Computed values

crystal & space group & case & method & result & measured \\
\hline
tantalum monophosphide & P-6m2 & - & PBEsol & atomic volume 15.5 Å3/atom & - \\
Al3N2As & I-4m2 & - & PBEsol & enthalpy of formation -0.84 eV per atom & - \\
GaBP2 & P-4m2 & - & PBEsol & average κ_L at 300 K 78.64 W m⁻¹ K⁻¹; κ_lat ⊥ c at 300 K 88.25 W m⁻¹ K⁻¹; c-axis κ_lat at 300 K 59.42 W m⁻¹ K⁻¹; κ_l,avg (300 K, no isotope scattering) 86.02 W m⁻¹ K⁻¹ & - \\
TiAl & P4/nmm & 2 + 2 superlattice & PBEsol & phonon-limited in-plane resistivity ρ_ab at 300 K 45.35 micro-ohm cm; phonon-induced electrical resistivity in the c direction at 300 K 45.70 micro-ohm cm; electron-phonon coupling constant λ 0.783; 300 K electron mean free path 2.919 nm & TiAl (P4/mmm): resistivity 31 μΩ cm (295 K); TiAl (phase not stated): resistivity 48.5 μΩ cm (fused sample) \\
GaAlP2 & P-4m2 & - & PBEsol & bulk modulus B 86 GPa & - \\
AlB2-type niobium diboride & - & +0.5% uniaxial strain parallel to [0001] & PBEsol & atomic volume 9.1 Å3/atom & - \\
strontiofluorite (strontium difluoride) & - & - & PET-OMAD-S (machine-learned potential) & atomic volume 15.9 Å3/atom & volume 16.26 Å³/atom (diffraction) \\
BeZnS2 & P-4m2 & -1.2% uniaxial strain parallel to [100] & r2SCAN & hole effective mass (harmonic mean over directions) 0.459 m_0 & - \\